Formula & Symmetry & Case & Functional & Remark & Theoretical E$_g$ [eV] & lab value \\
\hline
cubic N$_4$Si$_3$ & I$\bar{4}$3d & lattice parameters set to Ge$_3$N$_4$ values & PBE0@PBE & - & 4.61 & unstrained N4Si3 (amorphous): band gap = 5.0 eV (stoichiometric) \\
cubic perovskite BaGeO$_3$ & - & - & HSE06 hybrid DFT & - & 0.36 & - \\
NiO & - & freestanding sheet, in-plane uniaxial ε = +2.4%, ⊥ shortest lattice translation, other dimensions kept constant & RPBE & - & 0.00 & - \\
orthorhombic Ge$_2$NiPt$_2$ & Amm2 & +0.5% [100] uniaxial strain & r2SCAN meta-GGA & - & 0.00 & - \\
rhombohedral InO$_4$ScZn & R3m & (0001) in-plane biaxial strain of +2% & DFT-LDA & - & 1.78 & - \\
HfSn3S8 & R-3m & - & HSE06@PBE & - & 1.54 & - \\
Pb2SSe & - & sheet & RPBE & - & 1.59 & - \\
tetragonal CaCdO$_2$ & P4/mmm & - & SCAN & - & 0.00 & Cd0.5Ca0.5O (alloy, Fm-3m): optical gap = 2.83 eV \\
GeSb$_2$Te$_4$ & - & freestanding sheet & HSE06 hybrid DFT & - & 1.09 & - \\
hexagonal AlO$_6$Sc$_2$Y & P$\bar{6}$m2 & 16 GPa & r2SCAN meta-GGA & - & 4.10 & - \\
inverse perovskite LiSrH3 & Pm-3m & - & GW (G₀W₀@PBE) & - & 3.52 & - \\
rhombohedral SeTeZr & R3m & - & PBE+D3(BJ) & - & 0.00 & - \\
orthorhombic MnO$_3$Sr & C222$_1$ & - & HSE03 & not the ground state & 2.57 & MnO3Sr (4H hexagonal perovskite, P63/mmc): band gap = 2.5 eV (film, UV-Vis transmission) \\
orthorhombic Hf$_3$O$_8$Zr & C222 & - & HSE06 hybrid DFT & - & 5.87 & - \\
orthorhombic AlAsGaP & Pmm2 & 4.5 GPa & DFT (PBE) & - & 1.13 & - \\
bcc Ti & - & - & r2SCAN+D3(BJ) & - & 0.00 & band gap = 0 eV (β (bcc), metallic, no gap) \\
tetragonal NbO$_4$Y & P$\bar{4}$m2 & - & DFT (PBEsol) & - & 1.66 & NbO4Y (C2/c): band gap = 4.1 eV (powder, absorption edge and luminescence excitation) \\
ScGaN2 & P3m1 & +3% biaxial strain in the (11-20) plane & HSEsol & - & 3.06 & - \\
rock-salt OZn & - & (001) in-plane biaxial strain of +0.8% & PBE+D3(BJ) & - & 0.72 & unstrained OZn (hexagonal): band gap = 3.3 eV (298 K, direct, approximate) \\
hexagonal MoN$_3$W$_2$ & P$\bar{6}$m2 & (0001) in-plane biaxial strain of +2% & DFT (PBE) & - & 0.00 & - \\
tetragonal AlGaHgSe$_4$ & I$\bar{4}$ & - & HSEsol & - & 2.19 & - \\
cubic NW & F$\bar{4}$3m & - & DFT (PBE) & - & 0.00 & - \\
orthorhombic O$_3$W & Cmcm & - & DFT (PBE) & - & 1.35 & O3W (P21/c): band gap = 2.6 eV \\
cubic Ba$_2$O$_6$PbTi & Fm$\bar{3}$m & - & AM05 & - & 1.53 & - \\
orthorhombic CMoW & Pnc2 & +2% [100] uniaxial strain & r2SCAN meta-GGA & - & 0.00 & - \\
In$_{2}$GaAlP$_{4}$ & I$\bar{4}$, #82 & under biaxial strain of +2% in the (100) plane & AM05 & - & 1.40 & unstrained Al0.25Ga0.25In0.5P (alloy, F-43m): band gap = 2.25 eV (disordered alloy, at direct-indirect crossover composition) \\
tetragonal O$_6$Pb$_2$RuTi & P4/mmm & - & DFT (PBE) & - & 0.00 & - \\
scheelite-type HfO$_4$Si & - & - & HSE06@PBE & - & 6.94 & HfO4Si (amorphous): band gap = 6.0 eV \\
trigonal Ga$_2$LaO$_6$Y & P$\bar{3}$m1 & - & HSE06@PBE & - & 4.02 & - \\
tetragonal HfO$_4$Zr & I$\bar{4}$m2 & lattice parameters set to ZrTiO$_4$ values & DFT (PBEsol) & - & 4.20 & - \\
rhombohedral BiLiO$_3$ & R$\bar{3}$c & 5 GPa & optB86b-vdW & - & 0.90 & BiLiO3 (Pccn) at ambient pressure: optical gap = 1.7 eV (diffuse reflectance) \\
rhombohedral BeK$_4$P$_2$ & R$\bar{3}$m & - & PBEsol+D3 & - & 1.17 & - \\